First-principles data

Task: estimate the M06-2X result for LiBa4CuC2O10 (#121) (+1.5% strain along the [100] axis, no transverse cell relaxation).
Answer: theoretical smallest direct gap 6.518 eV

Q: What does HSE06+D3(BJ) give for B2S2O9 (#5)?
A: The theoretical smallest direct gap is 9.483 eV.

Q: What does HSE06+D3 give for NO2 (#2) (at a pressure of 4 GPa)?
A: The theoretical smallest direct gap is 3.953 eV.

Task: estimate the HSE06+D3 result for SO2 (#19) (under +1.5% shear between [001] and [010]).
Answer: theoretical smallest direct gap 4.777 eV, energy relative to the unstrained structure 0.030 meV per atom and shear stress 0.098 GPa

Q: What does HSEsol+SOC give for BaCaAs2 (#187) (under uniaxial strain of -1% in the [1-100] direction)?
A: The theoretical smallest direct gap is 1.021 eV, the energy relative to the unstrained structure is 0.579 meV per atom and the σ (uniaxial, tension positive) is -0.609 GPa.

Q: What does evGW0@PBEsol give for 3R-AgAlO2 ((10-10) in-plane biaxial strain of +1.5%)?
A: The theoretical smallest direct gap is 4.012 eV.

Task: estimate the r2SCAN result for RbZn4P3 (#166) (cell parameters taken from KZn4P3).
Answer: theoretical smallest direct gap 0.802 eV

Task: estimate the TASK result for 2H-MoTe2 (#194) (under uniaxial strain of +2.25% in the [1-100] direction).
Answer: theoretical smallest direct gap 1.071 eV
As measured, unstrained MoTe2 (P63/mmc) has a smallest direct gap of 1.03 eV (room-temperature photoluminescence).

Task: estimate the r2SCAN+D3(BJ)-ATM result for YSeO3F (#11) (under uniaxial strain of +0.75% in the [100] direction).
Answer: theoretical smallest direct gap 4.480 eV

Task: estimate the r2SCAN result for SnSiGe2 (#160) (at a pressure of 2 GPa) (remark: doubtful: the gap is so narrow that the bands may be crossed or inverted).
Answer: theoretical smallest direct gap 0.023 eV

Task: estimate the HISS result for YCd2BiO6 (#146).
Answer: theoretical smallest direct gap 3.734 eV, hole effective mass (harmonic mean over directions) 3.343 mₑ, shear modulus (VRH average) 67.49 GPa, polycrystalline Young's modulus (Hill) 177.6 GPa, elastic constant C11 277.1 GPa and elastic constant C12 140.1 GPa

Task: estimate the HSE06 result for beta-Ga2O3 (at a pressure of 15 GPa).
Answer: theoretical smallest direct gap 4.748 eV
As measured, Ga2O3 (β, C2/m) at ambient pressure has a smallest direct gap of 4.9 eV (ARPES).

Q: What does PBEsol+D3(BJ) give for wurtz-stannite Ag2CdSiS4 (under +2.4% shear between [010] and [100])?
A: The theoretical smallest direct gap is 1.286 eV.
Measurements on unstrained Ag2CdSiS4 (Pmn21) find a band gap of 2.56 eV (powder, diffuse reflectance).

Q: What does HSE06 give for HP-clinoenstatite MgSiO3 (at a pressure of 8 GPa)?
A: The theoretical smallest direct gap is 7.099 eV.
Experimentally, MgSiO3 (enstatite, Pbca) at ambient pressure has a band gap of 8.8 eV (300 K, normal-incidence specular reflectance).

Q: What does HSE06 give for Mg4NbPN6 (Cm) (on the lattice of Mg4AsPN6)?
A: The theoretical smallest direct gap is 3.604 eV.

Q: What does M06 give for Zn2Cd3SSe4 (Imm2) (remark: doubtful: the k-mesh, or the interpolation on it, may be too coarse)?
A: The theoretical smallest direct gap is 2.251 eV.

Q: What does HSE06 give for CaOsRuO6 (#149) (remark: doubtful)?
A: The theoretical smallest direct gap is 1.604 eV and the maximum site-projected spin moment is 2.032 μ_B.

Task: estimate the LDA result for SnS2 (#227).
Answer: theoretical smallest direct gap 1.153 eV
Measurements on SnS2 (P-3m1) find a smallest direct gap of 2.88 eV (optical measurement).

Q: What does HSE06 give for Lu3YO6 (#156) (cell parameters taken from La3YO6)?
A: The theoretical smallest direct gap is 4.450 eV.

Task: estimate the GW (G0W0@HSE06) result for Zn2CdHgS3Se (#6) ((001) in-plane biaxial strain of -2.4%).
Answer: theoretical smallest direct gap 1.833 eV

Task: estimate the GW (G0W0@PBE) result for ScAlN2 (#123).
Answer: theoretical smallest direct gap 1.657 eV

Q: What does HSE06 give for MgGeP2 (#122) ((100) in-plane biaxial strain of -1%)?
A: The theoretical smallest direct gap is 2.035 eV, the energy relative to the unstrained structure is 1.481 meV per atom and the average in-plane normal stress (+ tensile, − compressive) is -1.087 GPa.
Experimentally, unstrained MgGeP2 (sphalerite, F-43m) has a band gap of 2.0 eV.

Task: estimate the r2SCAN result for 10H-ZnS (P63mc) (+1.5% biaxial strain in the (11-20) plane, other dimensions held).
Answer: theoretical smallest direct gap 2.529 eV
As measured, unstrained ZnS (sphalerite, F-43m) has a band gap of 3.6 eV (at Γ).

Task: estimate the HSE06 result for Mg2SnO4 (#55) (cell parameters taken from Cd2SnO4).
Answer: theoretical smallest direct gap 3.702 eV

Q: What does r2SCAN+D4 give for BeZn2Te3 (#156) (at a pressure of 1 GPa)?
A: The theoretical smallest direct gap is 2.426 eV.

Task: estimate the r2SCAN+SOC result for Rb3TlCl4 (#139) ((100) in-plane biaxial strain of +1.5%).
Answer: theoretical smallest direct gap 3.613 eV

Task: estimate the r2SCAN result for Pb2SnZnSe4 (#6) (cell parameters taken from Pb2SnZnS4).
Answer: theoretical smallest direct gap 1.341 eV

Task: estimate the HISS result for rock-salt CdS (Fm-3m) (-1% biaxial strain in the (110) plane).
Answer: theoretical smallest direct gap 3.485 eV, energy relative to the unstrained structure 1.889 meV per atom and average in-plane normal stress (+ tensile, − compressive) -1.522 GPa
Measurements on unstrained CdS (hexagonal, P63mc) find a band gap of 2.42 eV.

Q: What does DD-r2SCANH+SOC give for GaCl3 (#2)?
A: The theoretical smallest direct gap is 7.779 eV.

Q: What does HSE06 give for Cs2Pd2PtSe4 (#69) ((010) in-plane biaxial strain of -1.5%)?
A: The theoretical smallest direct gap is 2.036 eV.

Q: What does HISS give for TlSrFCl2 (#11) (cell parameters taken from TlCdFCl2)?
A: The theoretical smallest direct gap is 5.643 eV.

Task: estimate the HSE06 result for Mg3BeSe2Te2 (#160).
Answer: theoretical smallest direct gap 2.507 eV